formula  symmetry  case  functional  remark  result  experimental value
Sc2NiAs  No. 38  -2% biaxial strain in the (001) plane  LDA  -  calculated bandgap 0.0 eV  -
HfZr3Hg2  No. 99  -  r2SCAN  -  density of states within about 0.2 eV of the Fermi energy 0.843 states/eV per atom  -
MnZnS2  No. 115  on the lattice of MnZnSe2  HSE06+BSE  -  n(589 nm) with excitonic effects 2.521  -
LaGeN2F  No. 63  -2.4% uniaxial strain along [100]  HSE06  -  mean atomic volume 16 A^3/atom  -
BeOsSn  No. 107  -  LAK  -  harmonic mean of the directional hole effective masses 0.188 m_0  -
ScZn2Si  No. 123  -  PET-OMat-S (machine-learned potential)  -  C44 55.21 GPa; Poisson's ratio (Voigt–Reuss–Hill average) 0.250; longitudinal sound speed in the polycrystalline material 5.356 km s⁻¹; isotropic aggregate V_S 3.091 km s⁻¹; Debye temperature from elastic constants 404.4 K  -
HgSn4SeTe4  No. 107  -  PBEsol  -  formation energy per atom -0.3 eV atom⁻¹  -
Be2ZnHgS4  No. 111  -  PBEsol  without LO-TO splitting  highest optical phonon frequency at Γ 539 cm^-1  -
TiRhCu2Al8  No. 89  -  PBEsol  -  room-temperature resistivity 81 micro-ohm cm  -
CdHg3S2Te2  R3m  -  r2SCAN  -  formation energy per atom -0.3 eV atom⁻¹  -
MoP  No. 194  -  HISS  without LO-TO splitting  highest optical phonon frequency at Γ 479 cm^-1  MoP (P-6m2): highest zone-centre phonon 409 cm⁻¹ (single crystal, Raman at room temperature)
WS2  No. 194  on the lattice of WSe2  r²SCAN+rVV10  -  mean nearest-neighbour distance 2.440 angstrom; mean S-site bond distance (CN = 3) 2.440 angstrom  -
NbGaF6  No. 148  -  PBEsol  -  formation energy per atom -2.8 eV atom⁻¹  -
Ca2CuBi  No. 71  -  PBEsol  -  highest zone-center phonon frequency of the computed cell 192.1 cm^-1  -
L12 Ni3Co  No. 221  +1.6% biaxial strain in the (001) plane  r2SCAN  doubtful: the cells may be in different spin or electronic states, so their differences needn't come from the stated change  magnetization M 1.0 μB per atom  unstrained Ni3Co (Fm-3m): saturation moment per atom 0.9 μB (extrapolated to 0 K and infinite field, magnetic induction)
Au2CdSiTe4  I-4  -  HSE06  -  m_e* 0.05 m_0  -
Si3C  No. 156  at 10 GPa  SCAN  -  density of states within about 0.2 eV of the Fermi energy 0.215 states/eV per atom; average electron speed at the Fermi level 5.766 10⁵ m/s  -
ZrTe2  No. 166  +0.5% biaxial strain in the (0001) plane  rVV10  -  density of states within about 0.2 eV of the Fermi energy 0.295 states/eV per atom; average electron speed at the Fermi level 4.389 10⁵ m/s; strain-induced change in total energy 0.281 meV per atom; average in-plane stress (σ_xx + σ_yy)/2 (tensile > 0) 0.332 GPa  -
AgGaP2Se4S2  C2  -  HSE06+D3(BJ)  -  mean atomic volume 22 A^3/atom  -
Heusler Rh2CuSn  Fm-3m  -  PBEsol  -  room-temperature resistivity 5 micro-ohm cm  -
Y3Ag2In  No. 123  -  PBEsol  -  density of states within about 0.4 eV of the Fermi energy 0.833 states/eV per atom  -
Al3As2Sb  No. 119  at 2 GPa  HSEsol  -  calculated bandgap 1.6 eV  -
BaO3  No. 41  -  PBEsol  -  minimum optical phonon frequency ω_min at the Γ point (imaginary modes negative) 50.45 cm^-1; orientationally averaged electronic relative permittivity ε_r,∞ 3.263; orientation-averaged phonon thermal conductivity at 300 K 2.270 W/mK; orientation-averaged phonon thermal conductivity at 300 K for isotopically pure material 2.272 W/mK; n_∞ (orientational average) 1.806  -
GaAl2BN4  No. 82  -  r2SCAN  without LO-TO splitting  highest optical phonon frequency at Γ 810 cm^-1  -